First-principles data

Mo2Ta2S3Te5 in P3m1
functional: HSE06 hybrid DFT
calculated energy gap: 0.00 eV

Hg3Be2Se4Te in R3m, #160
functional: HSE06 hybrid DFT
calculated energy gap: 0.00 eV

ZrO2 in Pnma, #62, at p = 1.5 GPa
functional: HSE06@PBE
calculated energy gap: 6.23 eV
measured: ZrO2 (phase not stated) at ambient pressure: band gap 5.6 eV (nominal reported gap)

Ga2In2P3As in I-4m2, #119
functional: GW (G₀W₀@PBE)
calculated energy gap: 1.09 eV

C2H8FN4O4P in Cc, #9, -0.5% uniaxial deformation along [001]
functional: DD-RSH-CAM
calculated energy gap: 9.63 eV

LaYO3 in R-3, #148, (11-20)-plane biaxial strain: -0.75%
functional: DFT (PBEsol)
calculated energy gap: 3.93 eV

LiCo2IO6 in R3, #146
functional: BEEF-vdW
calculated energy gap: 0.32 eV

InAl7As7P in Cm, #8, (100)-plane biaxial strain: +1.5%
functional: HSE06 hybrid DFT
calculated energy gap: 2.05 eV

Cu3ClI2 in Imm2, #44
functional: DD-r²SCANH
calculated energy gap: 2.66 eV

2H-CuAlO2 in P63/mmc, +0.8% uniaxial strain along [11-20]
functional: PBEsol+DMFT
calculated energy gap: 4.04 eV

C13H6Cl2N3O2 in P21/c, -4.5% biaxial strain in the (001) plane, other dimensions held
functional: r²SCAN+rVV10
calculated energy gap: 0.84 eV

Mg3Cu4In in I4/mmm, #139
functional: DFT (PBEsol)
calculated energy gap: 0.00 eV

Sr6CSCl6 in P4/mmm, #123
functional: PBEsol+D3(BJ)
calculated energy gap: 0.00 eV

LuScO3 in R3c, #161
functional: optB88-vdW
calculated energy gap: 4.52 eV

AlP in F-43m, #216, lattice fixed to that of AlAs
functional: B3LYP
calculated energy gap: 3.20 eV
measured: unstrained AlP (F-43m): band gap 2.5 eV

Pb3SnS2Se2 in Pmm2, +1% uniaxial strain along [100]
functional: HSEsol
calculated energy gap: 0.31 eV